* SrThI6 (R-3): revTPSS (remark: doubtful: it includes the strain energy of another functional's geometry) ΔEf -1.53 eV/atom
* In4NP2As (#160), external pressure of 8 GPa: GFN1-xTB (tight binding) V/N 22.0 Å³/atom
* NaLi2YP2 (#164): MACE-MPA-0 (machine-learned potential) V/N 18.1 Å³/atom
* Li2TlPO4 (I-42m): HSE V/N 12.6 Å³/atom
* alpha-bismuth iron oxide, -1% strain applied along the [0001] axis: DD-PBE0 calculated smallest direct gap 2.029 eV, maximum spin magnetic moment on a single atom 3.883 Bohr magnetons [measured: BiFeO3 (R3c): ordered moment 3.9 μB (for Fe, give or take 0.2, including the spin that spreads onto neighbouring oxygen, at 5 K, by inelastic neutron scattering, on a single crystal)]
* Sb2O5 (antimonic oxide) (#43), biaxial ε∥ = +1%, (001) plane: r²SCAN static relative permittivity 8.9 [measured: Sb2O5 (phase not stated): static permittivity 20 (anodic passive film on the metal)]
* ScCoNi2B2 (#66): DFT-LDA average DOS within approximately ±0.4 eV of the Fermi level 0.469 states/eV per atom
* ZnAl4Sb4S (#160), +3.38% [0001]/[1-100] shear strain: GGA-PBEsol lowest zone-center optical phonon frequency (negative if imaginary) 35.60 cm-1
* BaCdPt2In (F222): GGA-PBEsol (remark: doubtful: it relaxed to a cell whose proportions differ from the given one's by over 8%) lowest zone-center optical phonon frequency (negative if imaginary) 70.09 cm-1
* GaAl3P3N (#25): OFR2 conduction-band effective mass 0.21 m0
* In2Al2N3As (#35), external pressure of 3 GPa: GGA-PBEsol (remark: without LO-TO splitting) highest optical phonon frequency at Γ 626 cm-1
* ZrTaPt (#129): HSE average DOS within approximately ±0.2 eV of the Fermi level 0.381 states/eV per atom, isotropic shear modulus μ (Hill approximation) 61.61 GPa, aggregate Young's modulus Y (VRH) 165.1 GPa, c11 273.7 GPa, c12 108.5 GPa, c13 136.6 GPa
* ScCdGa (P-6m2): DFT-LDA calculated band gap Eg 0.00 eV
* FeMn (#221): LDA (VWN) average DOS within approximately ±0.2 eV of the Fermi level 1.262 states/eV per atom, ⟨vF⟩ 2.954 10⁵ m/s, electron spin polarization in an energy window around EF 47.05 %, maximum spin magnetic moment on a single atom 1.818 Bohr magnetons
* Mg3Ge2CN6 (C2/m): DFT-LDA conduction-band effective mass 0.47 m0
* Cs2HgS2 (#139): BEEF-vdW V/N 45.6 Å³/atom
* CsNa2Bi (#59), -1% strain applied along the [010] axis: GGA-PBEsol average DOS within approximately ±0.2 eV of the Fermi level 0.144 states/eV per atom, E_strain 0.096 meV atom⁻¹, uniaxial tensile stress (negative in compression) -0.076 GPa
* Zr3PtRh2Zn3 (#189): PET-OMat-S (machine-learned potential) bulk modulus B 139 GPa
* NaInSeTe (R3m): PET-OMat-S (machine-learned potential) c44 3.46 GPa, Poisson's ratio (Voigt–Reuss–Hill average) 0.361, longitudinal wave velocity of the polycrystalline aggregate 2.648 km/s, polycrystalline shear wave velocity 1.235 km/s, ΘD (elastic) 124.9 K
* Ca3Sc4O9 (#148): r2SCAN+rVV10 directionally averaged hole effective mass (harmonic mean) 1.171 m0
* w-boron nitride (#186), -3% strain applied along the [11-20] axis: GGA-PBEsol V/N 5.7 Å³/atom [measured: unstrained BN (F-43m): volume 5.91 Å³/atom (diffraction)]
* GaN (gallium mononitride), +2.25% [1-100]/[11-20] shear strain: HISS (remark: without LO-TO splitting) highest optical phonon frequency at Γ 745 cm-1 [measured: unstrained GaN (P63mc): highest zone-centre phonon 692 cm⁻¹ (300 K, inelastic x-ray scattering)]
* TiNiSi4 (#123): HSE average DOS within approximately ±0.2 eV of the Fermi level 0.284 states/eV per atom
* Ta2NiAl3 (#194), external pressure of 5 GPa: SOGGA V/N 14.0 Å³/atom